At the GGA-PBEsol level, AuCu5Sn6 (P-3m1) shows a formation energy from the elements of -0.1 eV atom⁻¹.
According to GGA-PBE, HfCrN2 (P-3m1) (on the lattice of HfMoN2) (remark: doubtful) has a spin polarization around the Fermi energy of 45.52 %.
At the GW (G₀W₀@PBE) level, Zn2SeTe (P-4m2) shows a calculated electronic band gap of 1.6 eV. In experiments on ZnSe0.5Te0.5 (alloy, F-43m), the band gap is 2.3 eV.
At the r2SCAN+rVV10 level, double perovskite Ba2CoWO6 (+1.5% biaxial strain parallel to (001), zero out-of-plane strain) shows a total magnetic moment per atom of 0.3 μB per atom. When unstrained Ba2CoWO6 (Fm-3m) is measured, the saturation moment per atom is 0.21 μB (in a saturating field, 1.6 K, pulsed-field magnetization).